Compound; Symmetry; System; Method; Result; measured
Ga4Al3PAs6; R3m; +1.5% uniaxial strain along [0001]; hybrid DFT (HSE06); "theoretical lowest direct band-gap energy E_dir 1.705 eV; strain energy 2.225 meV atom⁻¹; uniaxial stress (tension positive) 2.103 GPa"; -
orthorhombic PbCl₂; -; at 8 GPa; DFT (LDA); theoretical lowest direct band-gap energy E_dir 3.606 eV; PbCl2 (Pnma): band gap 4.86 eV (probably a direct gap, at an unstated temperature, from optical spectra, on microcrystals embedded in NaCl)
Bi₂O₂Te; I4/mmm; under biaxial strain of +1.6% in the (001) plane; hybrid DFT (HSE06); "theoretical lowest direct band-gap energy E_dir 1.492 eV; strain energy 5.873 meV atom⁻¹; mean in-plane stress σ∥ (positive = tensile) 2.857 GPa"; -
alpha-AgGaO₂; -; under biaxial strain of -3% in the (0001) plane, other dimensions fixed; hybrid DFT (HSE06); theoretical lowest direct band-gap energy E_dir 3.532 eV; unstrained AgGaO2 (Pna21): band gap 2.19 eV (powder)
ZnSnSe₃; R-3; -; HISS; theoretical lowest direct band-gap energy E_dir 1.574 eV; -
MgHgS₂; R3m; at 3 GPa; hybrid DFT (HSE06); theoretical lowest direct band-gap energy E_dir 1.769 eV; -
Bi₂Sb₄O₈S; P-1; -; DD-r2SCANH+SOC; theoretical lowest direct band-gap energy E_dir 3.408 eV; -
PbO; Imm2; +1.6% biaxial strain in the (001) plane; hybrid DFT (HSE06); theoretical lowest direct band-gap energy E_dir 2.414 eV; unstrained PbO (P4/nmm): smallest direct gap 2.84 eV (300 K, optical absorption)